DFT results

GeSi alloy (Si fraction: 10%, dopant: Ga, doping level: 10^18.7/cm³, growth temperature: 900 °C) / VASP (PBEsol) (remark: in holes, at the solubility limit) / log10 of the doping limit per cm³: 20.93
PtLaP(101̄4) slab in P6₃/mmc / r2SCAN / work function: 3.32 eV
Ca2ZnN2 in I4/mmm / r2SCAN / formation energy: -0.87 eV/atom [experiment: formation enthalpy -378.9 kJ/mol, or -0.7854 eV/atom (powder, high-temperature oxide melt drop solution calorimetry)]
Li4TiS4 in I-4 / r²SCAN+rVV10 / volume: 19.8 Å³/atom
Tl₅P₃O₁₀ in C2 / r²SCAN+rVV10 / density: 6.56 g/cm³ / energy above competing phases: 26 meV/atom / cohesive energy: 4.67 eV/atom
Co₃Y in R3̄m / PBE / largest atomic moment: 1.53 μB / magnetisation: 0.71 T / size of the spin polarisation at Fermi level: 67 % / lead of parallel spins over the best other order: 42 meV per magnetic atom [experiment: ordered moment 0.4 μB (single crystal, for Co, polarised neutron diffraction), saturation moment per atom 0.38 μB (crystalline, average Co moment)]
Pt₃Ba in R3̄m / r2SCAN / magnetic moment: 0.00 μB/atom
PbTaS2 in P-6m2 / PBE / formation energy: -0.88 eV/atom
ZnK₄P₂(0001) slab in R3̄m / r²SCAN+rVV10 / semilocal ionisation energy: 2.56 eV / semilocal electron affinity: 1.24 eV
Lu2Nb2CN3 in R-3m / PBE / density: 10.10 g/cm³ / energy above competing phases: 12 meV/atom / cohesive energy: 7.05 eV/atom / states at Fermi level: 0.24 per eV per atom
Ga₄AuPd₃ in R3 / PBE / volume: 15.8 Å³/atom
UNa₂As₂ in P3̄m1 / r2SCAN (remark: the magnetic order is undecided) / magnetic moment: 0.00 μB/atom
Sn₃SrS₄ in R3 / r²SCAN+rVV10 / density: 4.50 g/cm³ / cohesive energy: 4.07 eV/atom
ScBeAlC2 in P3m1, (01-11) surface / r2SCAN (remark: may be polar) / surface energy: 1.72 J/m2
antiperovskite InLa₃N(211) slab in Pm3̄m / PBE / surface energy: 0.93 J/m2
cesium calcium phosphate (CsCaPO₄) in P6₃ / r²SCAN+rVV10 / formation energy: -2.83 eV/atom
Cd-doped InSe (10^17.5 cm⁻³) grown at 600 °C with an anion share of 0.6 / our DFT code (r²SCAN) / log10 of the holes per cm³: 17.36 / acceptor level: 0.0587 eV / log10 of the compensating charge per cm³: 15.87 / supersaturation: -0.135 eV
CsCl-type AuSc / r2SCAN / formation energy: -0.86 eV/atom [experiment: formation enthalpy -152 kJ/mol]
CuCaN in P4₂/mmc / r2SCAN / magnetic moment: 0.00 μB/atom
niobium diantimonide (NbSb₂) in C2/m / r2SCAN / magnetic moment: 0.00 μB/atom
L21 AlNi₂Sc, neutral Ni monovacancy / r2SCAN / change of the net moment by a vacancy: 0.00 μB
In₃CsBr₄ in Pmmn / TASK / theoretical excess of the least direct gap over the band gap in TASK: 0.26 eV
indium(III) phosphate (InPO₄) in I4₁/amd / r2SCAN / volume: 11.0 Å³/atom [experiment: InPO4 (Cmcm): volume 11.75 Å³/atom (diffraction)]
Ga₄Nb₂Zr₃ in P6₃/mcm / r2SCAN / volume: 18.1 Å³/atom
ReAl2 in I4/mmm / r2SCAN / density: 9.27 g/cm³ / energy above competing phases: 74 meV/atom / cohesive energy: 5.16 eV/atom / states at Fermi level: 0.44 per eV per atom
Ru₂SmB₂ in Fddd / r2SCAN / density: 8.53 g/cm³ / energy above competing phases: -74 meV/atom / states at Fermi level: 0.34 per eV per atom
RbKPtGe in P3m1 / r²SCAN+rVV10 / formation energy: -0.29 eV/atom
layer of Al₂AsSb on +0%-strained GaIn₃As₄, starting with the cation plane / VASP (LAK) (remark: positive if it keeps its carrier in the second material) / valence band offset: -0.0612 eV / conduction band offset: 0.635 eV
LuLa₂O₄I in P4/mmm / r²SCAN+rVV10 / magnetic moment: 0.00 μB/atom
doped In₄AsP₃ layer (d = 0.8 µm, N = 1·10¹⁵ cm⁻³) / band-to-band tunnelling in the simulated diode, from HSE06-matched PBE bands / log10 of the tunnelling current at breakdown: -5.83 A/cm²
10^19 cm⁻³ Li-doped CuGaSe₂ from growth at 600 °C, Cu share 1 and anion share 1 / HSE (33% exact exchange) defect energies with mass action / log10 of the compensating charge per cm³: 15.83 / supersaturation: -0.405 eV
L12 In₃U / r2SCAN / largest atomic moment: 2.56 μB / magnetisation: 0.00 T / size of the spin polarisation at Fermi level: 0.0 % / lead of parallel spins over the best other order: -41 meV per magnetic atom [experiment: ordered moment 1 μB (for U)]